formula & symmetry & system & theory & volume per atom [A^3/atom] & expt. \\
\hline
SnSe2 (tin(IV) selenide) & Pa-3, No. 205 & - & r²SCAN+rVV10 & 29 & SnSe2 (P-3m1): volume = 25.74 Å³/atom (diffraction) \\
TaP (tantalum phosphide) & Pnma, No. 62 & - & PET-OMAD-S (machine-learned potential) & 16 & - \\
SnInAgO4 & I-4, No. 82 & - & SevenNet-0 (machine-learned potential) & 19 & - \\
ZrAgZn2 & Fm-3m & - & DFT (LDA) & 16 & - \\
SnCa3Se4 & P4/mmm, No. 123 & at 1 GPa & DFT-PBEsol & 25 & - \\
Bi2S2Se & R-3m & - & PET-MAD-S 1.6+D3(BJ) (machine-learned potential) & 27 & - \\
zinc blende aluminum arsenide & F-43m, No. 216 & (111)-plane biaxial strain: +2% & DFT-PBEsol & 24 & unstrained AlAs (F-43m): volume = 22.67 Å³/atom (diffraction) \\
MoTi5C3N3 & P3m1, No. 156 & - & PET-MAD-S 1.6 (machine-learned potential) & 10 & - \\